RbLiRuF6 (P312), (11-20) surface, 7.9 Å film by DFT (PBEsol) → ionization energy 6.0 eV
LaScNiP2 (P63mc), (10-10) slab, 3.5 Å film by DFT (PBEsol) → ionization energy 2.8 eV
stannous sulfide (SnS) (Cmc21), 2D sheet, 1 layer by r2SCAN+rVV10 → ionization energy 4.9 eV; vs experiment: SnS (Pnma): ionisation energy 4.71 eV (single crystal, 300 K, XPS)
YBiV2O8 (I-4m2), (100) slab, 10.8 Å film by DFT (PBEsol) → ionization energy 7.2 eV
Rb3LuF6 (C2/m), (010) surface, 9.9 Å film by hybrid DFT (HSE06) → ionization energy 8.7 eV
ordered Mg0.5Zn0.5Sn2O3, neutral V_Sn defect (site 1 of 4) in a sheet, 36-atom cell by hybrid DFT (HSE06) (remark: doubtful) → ionization energy 5.5 eV
VNbO4 (C2/m), (110) slab, 11.0 Å film by hybrid DFT (HSE06) → ionization energy 6.2 eV
ordered Cd0.8Zn0.2S (Imm2), (100) slab, 8.1 Å film by hybrid DFT (HSE06) → ionization energy 6.6 eV
germanium(II) selenide (GeSe) (Imm2), (010) slab, 15.8 Å film by r2SCAN+rVV10 → ionization energy 5.3 eV; vs experiment: GeSe (orthorhombic layered, Pnma): ionisation energy 5.48 eV (XPS)
YH2Cl (P6/mmm), (11-20) slab, 15.2 Å film by DFT (r2SCAN) → ionization energy 4.8 eV
MgHg2SSe2 (Cmc21), (010) slab, 3.6 Å film by HSE12s → ionization energy 6.1 eV
Ba2BiNbO6 (C2/m), (010) slab, 12.0 Å film by DFT (r2SCAN) → ionization energy 5.3 eV